First-principles data

1. iron(II) niobate (C2/m, no. 12): PBEsol+DMFT computed energy band gap 1.78 eV; vs measured: FeNb2O6 (columbite, Pbcn): band gap = 2.08 eV (Fe2+ to Nb5+ charge transfer)
2. chromium monosilicide (P4/nmm, no. 129): HSE computed energy band gap 0.00 eV; vs measured: CrSi (P213): band gap = 0 eV (metallic, no gap)
3. Nb$_3$Ta$_2$Ge (Cmmm, no. 65): r²SCAN computed energy band gap 0.00 eV
4. (100) CdNa$_2$SiSe$_4$ surface (I-42m, no. 121), film 11.2 angstroms in thickness: GGA-PBEsol computed energy band gap 2.10 eV
5. Pb$_3$TeSeBr$_2$ (P-1, no. 2): GW (G0W0 from r2SCAN) computed energy band gap 1.58 eV
6. AgBaF$_5$ (P-1, no. 2): GGA-PBEsol computed energy band gap 1.50 eV
7. La3In2Ga2 (C2/m), (010) surface, 6.2 Å film: HSE computed energy band gap 0.00 eV
8. RuAsSe (P21/c), (010) surface, 9.1 Å film: HSE computed energy band gap 0.23 eV
9. Ni$_3$Pt$_2$Co$_3$ (Pmmm, no. 47): PBEsol+DMFT computed energy band gap 0.00 eV
10. (001) Rh$_4$Ru surface (I4/m, no. 87), film 5.7 angstroms in thickness: r²SCAN computed energy band gap 0.00 eV
11. (001) ordered Hf$_{0.5}$Ti$_{0.5}$SiO$_4$ surface (Immm, no. 71), film 9.6 angstroms in thickness: HSE computed energy band gap 2.48 eV
12. TiCoP (Pnma): r2SCAN+rVV10 computed energy band gap 0.00 eV
13. In$_2$Bi$_2$Sb$_2$Te$_9$ (Cm, no. 8): MS1 (remark: doubtful: the gap is so narrow that the bands may be crossed or inverted) computed energy band gap 0.03 eV
14. (110) Zr$_6$N$_5$ surface (C2/m, no. 12), film 13.9 angstroms in thickness: HSE computed energy band gap 0.00 eV
15. (110) monoclinic zirconia surface, film 10.9 angstroms in thickness: HSE computed energy band gap 5.30 eV; vs measured: bulk ZrO2 (P21/c): band gap = 5.5 eV
16. AuNiSb (F-43m), (110) surface, 8.5 Å film: HSE computed energy band gap 0.00 eV
17. BaRhCu2 (R3m), (11-20) surface, 4.3 Å film: HSEsol+SOC computed energy band gap 0.00 eV
18. (10-10) Sn$_6$Au$_3$Ni$_2$Pd surface (P-3m1, no. 164), film 3.6 angstroms in thickness: HSE computed energy band gap 0.00 eV
19. Pd3CuAgSb (Pm): HSE computed energy band gap 0.00 eV
20. CuAl5, (110) film, about 9 Å thick ({111} on the underlying cubic axes), with Ga for the outermost Al: HSEsol computed energy band gap 0.00 eV
21. (010) Rh$_2$Si surface (Pnma, no. 62), film 7.8 angstroms in thickness: HSEsol computed energy band gap 0.00 eV
22. Ca2CrNbO6 (P21/c), (010) surface, 11.0 Å film: HSE12 (remark: not the ground state) computed energy band gap 3.81 eV
23. SrZrO3 (C2/c), (010) surface, 10.0 Å film: HSE computed energy band gap 4.16 eV
24. Fe$_4$LuGe$_2$, (100) thin film, roughly 10 Å in thickness, outermost Ge sites occupied by Sn: r²SCAN computed energy band gap 0.00 eV
25. MgLaPd (P-62m): HISS computed energy band gap 0.00 eV
26. IrCa$_2$Sr (Cmcm, no. 63): HSE computed energy band gap 0.00 eV
27. ordered YAl$_{0.25}$Ga$_{0.75}$O$_3$ (P-1, no. 2): HSE computed energy band gap 6.25 eV
28. (110) zircon-type scandium arsenate surface, film 4.8 angstroms in thickness: HSE computed energy band gap 5.21 eV
29. (101) Ru$_3$Ti$_2$Sc surface (P4/mmm, no. 123), film 11.7 angstroms in thickness: HISS computed energy band gap 0.00 eV
30. Hf$_3$S$_5$Te (R3, no. 146): HSE06+D3 computed energy band gap 1.45 eV
31. (10-10) Co$_3$RuLa$_2$ surface (P6$_3$/mmc, no. 194), film 8.9 angstroms in thickness: PBEsol+DMFT computed energy band gap 0.00 eV
32. (110) CuNi$_3$ surface (P4/mmm, no. 123), film 5.2 angstroms in thickness: GGA-PBEsol computed energy band gap 0.00 eV